First-principles data

GaMn$_{16}$Ge [C2/m]; DFT-LDA; D(E) averaged from about 0.4 eV below to about 0.4 eV above E$_{F}$ 1.249 states/eV per atom
AlNi$_{6}$Ti$_{5}$ [Immm], keeping the Ti$_{5}$Ru$_{6}$Al lattice; optB88-vdW; D(E) averaged from about 0.4 eV below to about 0.4 eV above E$_{F}$ 1.090 states/eV per atom
CuPt$_{6}$Sb [P4/mmm], P4/mmm ordering, 67% unlike pairs; rev-vdW-DF2 (remark: doubtful); D(E) averaged from about 0.4 eV below to about 0.4 eV above E$_{F}$ 0.736 states/eV per atom
CuMoO4 [P4/nbm]; WC; D(E) averaged from about 0.4 eV below to about 0.4 eV above E$_{F}$ 0.668 states/eV per atom; spin polarisation of the electronic states near the Fermi level -57.78 %; largest atomic spin magnetic moment 0.576 μ_B
Ti$_{4}$VNbSi$_{2}$C$_{8}$ [Pm]; r²SCAN; D(E) averaged from about 0.4 eV below to about 0.4 eV above E$_{F}$ 0.325 states/eV per atom
molybdenum dioxide [Pa$\bar{3}$]; DFT-LDA; D(E) averaged from about 0.4 eV below to about 0.4 eV above E$_{F}$ 0.751 states/eV per atom; spin polarisation of the electronic states near the Fermi level 17.24 %; largest atomic spin magnetic moment 1.206 μ_B
ordered Zr$_{0.5}$Ti$_{3.5}$AuAg [I4mm], +1.5% biaxial strain parallel to (001); LAK; D(E) averaged from about 0.4 eV below to about 0.4 eV above E$_{F}$ 0.599 states/eV per atom
CoPd3 [Pmmn], spins up-down-up-down; r2SCAN-L; D(E) averaged from about 0.4 eV below to about 0.4 eV above E$_{F}$ 1.328 states/eV per atom; largest atomic spin magnetic moment 2.146 μ_B; E − E(parallel-spin start) 155.9 meV per Co atom [expt.: CoPd3 (alloy, Fm-3m): ordered moment 2 μB (for Co, neutron diffuse scattering)]
Ba2MnSe4 [Fmmm]; GGA-PBEsol (remark: not the ground state); D(E) averaged from about 0.4 eV below to about 0.4 eV above E$_{F}$ 0.611 states/eV per atom; largest atomic spin magnetic moment 2.956 μ_B
PbSi6C3Ge4 [R3m]; DFT-LDA; D(E) averaged from about 0.4 eV below to about 0.4 eV above E$_{F}$ 0.108 states/eV per atom
AuV [P4/mmm]; SCAN; D(E) averaged from about 0.4 eV below to about 0.4 eV above E$_{F}$ 0.770 states/eV per atom; largest atomic spin magnetic moment 1.817 μ_B
Rh4AuMg3 [I41/amd], at 7.5 GPa; r²SCAN; D(E) averaged from about 0.4 eV below to about 0.4 eV above E$_{F}$ 0.761 states/eV per atom
V$_{2}$ZnO$_{4}$ [I4$_{1}$/amd]; GGA-PBEsol; D(E) averaged from about 0.4 eV below to about 0.4 eV above E$_{F}$ 0.620 states/eV per atom; largest atomic spin magnetic moment 1.535 μ_B [expt.: ordered moment 0.65 μB (for V, 1.8 K, neutron powder diffraction)]
AlPdNiSrSi [Pma2], keeping the SrNiPdGaSi lattice; GGA-PBEsol; D(E) averaged from about 0.4 eV below to about 0.4 eV above E$_{F}$ 0.621 states/eV per atom
TaSi$_{5}$C$_{6}$ [P$\bar{4}$m2]; SCAN; D(E) averaged from about 0.4 eV below to about 0.4 eV above E$_{F}$ 0.198 states/eV per atom
Ti$_{3}$C$_{2}$Si [P6$_{3}$/mmc], at p = 1.5 GPa; mTASK; D(E) averaged from about 0.4 eV below to about 0.4 eV above E$_{F}$ 0.275 states/eV per atom
WSbS$_{5}$ [C2/c]; DFT-LDA; D(E) averaged from about 0.4 eV below to about 0.4 eV above E$_{F}$ 0.392 states/eV per atom
MoTiGe [Pnma], at p = 7.5 GPa; LAK; D(E) averaged from about 0.4 eV below to about 0.4 eV above E$_{F}$ 0.452 states/eV per atom
ordered Hf$_{0.25}$Zr$_{0.5}$Ti$_{0.25}$Te$_{2}$ [P2/m], at p = 2 GPa; DFT-LDA; D(E) averaged from about 0.4 eV below to about 0.4 eV above E$_{F}$ 0.407 states/eV per atom
Ti$_{5}$ScN$_{6}$ [C2/m], at p = 8 GPa; mTASK; D(E) averaged from about 0.4 eV below to about 0.4 eV above E$_{F}$ 0.328 states/eV per atom
Au$_{2}$Ca$_{5}$ [C2/c], uniaxial strain ∥ [010]: -2.4%; GGA-PBEsol; D(E) averaged from about 0.4 eV below to about 0.4 eV above E$_{F}$ 0.837 states/eV per atom; E$_{strain}$ 1.540 meV per atom; uniaxial stress (+ tensile, − compressive) -0.599 GPa
In3Al2GaN5As [Cm], -1.5% uniaxial strain along [010], other dimensions held; r²SCAN; D(E) averaged from about 0.4 eV below to about 0.4 eV above E$_{F}$ 0.079 states/eV per atom; E$_{strain}$ 2.467 meV per atom; uniaxial stress (+ tensile, − compressive) -3.381 GPa
In$_{5}$Zn$_{2}$Hf$_{4}$ [P2/m]; r2SCAN+SOC; D(E) averaged from about 0.4 eV below to about 0.4 eV above E$_{F}$ 0.354 states/eV per atom
ScMnSn [Pnma]; MVS; D(E) averaged from about 0.4 eV below to about 0.4 eV above E$_{F}$ 0.661 states/eV per atom; largest atomic spin magnetic moment 3.801 μ_B